| compound | symmetry | case | lab value | theory | remark | V/N [Å³ per atom] |
|---|---|---|---|---|---|---|
| HfRh3 | Pm-3m | at 5 GPa | HfRh3 (Pm-3m) at ambient pressure: volume 14.96 Å³/atom (diffraction) | rSCAN | - | 14.6 |
| CdZnTe2 | P-4m2 | -1.5% uniaxial strain along [100] | - | PBEsol | - | 30.8 |
| GaAlAsSb | Pmm2 | under biaxial strain of -1% in the (001) plane | - | LDA | - | 24.8 |
| Sc-Mn-Co compound ScMnCo | Amm2 | under biaxial strain of +1% in the (100) plane | - | MACE-MPA-0 (machine-learned potential) | - | 14.1 |
| PbSnSTe | P4/mmm | - | - | PET-OMat-S (machine-learned potential) | - | 30.3 |
| La4AgAuCu2Se8 | P2 | - | - | PBEsol | - | 23.4 |
| rock-salt CdS | Fm-3m | - | CdS (F-43m): volume 24.81 Å³/atom (diffraction) | MACE-MPA-0 (machine-learned potential) | - | 20.9 |
| SbNbC2 | P63mc | - | - | PET-MAD-S 1.6 (machine-learned potential) | doubtful: it relaxed to a cell whose proportions differ from the given one's by over 8% | 18.3 |
| scandium gallium aluminum oxide ScGaAl2O6 | R3 | - | - | MACE-MPA-0 (machine-learned potential) | - | 9.7 |
| sodium manganese niobium oxide Na2MnNb2O7 | Cmcm | - | - | PBE+U | - | 12.9 |
| SiIn | I-4m2 | - | - | PBE | - | 21.6 |
| Ga5P2As3 | R3m | -4.5% biaxial strain in the (0001) plane | - | PET-OMAD-S (machine-learned potential) | - | 20.2 |
| hafnium oxide HfO2 | P4_2/nmc | under biaxial strain of -1.2% in the (001) plane | unstrained HfO2 (P21/c): volume 11.53 Å³/atom (diffraction) | PBEsol | - | 10.7 |
| rutile IrO2 | - | under biaxial strain of +1.5% in the (110) plane | unstrained IrO2 (P42/mnm): volume 10.68 Å³/atom (diffraction) | PBE | - | 11.1 |
| Pb2Hg6SeSTe6 | R3m | - | - | PET-OMat-S (machine-learned potential) | - | 37.1 |
| MgZnSi2O6 | Cm | under biaxial strain of +1% in the (100) plane | - | rigid-ion Morse (force field) | - | 10.1 |
| Ga2NSb | P3m1 | - | - | PBE | - | 20.0 |
| magnesium zinc oxide MgZn2O3 | P3m1 | under biaxial strain of -3% in the (10-10) plane | - | PET-OMat-S+D3(BJ) (machine-learned potential) | - | 11.7 |
| Hg2SSe | Cm | -1.2% biaxial strain in the (001) plane | - | Stillinger-Weber (force field) | - | 26.3 |
| LiAgCS3 | Cc | - | - | PBEsol | - | 17.9 |
| magnesium zinc telluride MgZnTe2 | P3m1 | - | - | PBE+D3 | - | 30.6 |
| Ni-Mn compound NiMn | Amm2 | - | NiMn (P4/mmm): volume 11.89 Å³/atom (diffraction) | MEAM (force field) | - | 11.7 |
| Mo4Cr3N7 | C2/m | - | - | PBEsol | - | 9.3 |
| hexagonal-diamond Ge | - | - | Ge (Fd-3m): volume 22.63 Å³/atom (298 K, diffraction) | PBEsol | - | 22.8 |
| strontium calcium hafnium oxide SrCaHf2O6 | P4mm | - | - | MACE-MPA-0+D3(BJ) (machine-learned potential) | - | 13.9 |
| TaNb6C7 | R-3m | - | - | PET-MAD-S 1.6 (machine-learned potential) | - | 11.3 |
| lithium silver fluoride Li4AgF5 | C2/m | - | - | PBEsol | - | 9.7 |
| tin antimonide Sn3Sb2 | Pn-3m | under biaxial strain of +1% in the (001) plane | - | PET-OMat-S (machine-learned potential) | - | 36.5 |
| Os2P2NCl | Pc | - | - | LDA | - | 13.6 |
| W-Mo compound WMo4 | Fmmm | under biaxial strain of +2% in the (001) plane | - | EAM (force field) | - | 16.1 |
| LaLi | Pm-3m | - | - | vdW-DF-C09 | - | 27.7 |
| tin hafnium titanium oxide Sn2HfTiO6 | I4mm | P = 4 GPa | - | PET-OMat-S (machine-learned potential) | - | 13.2 |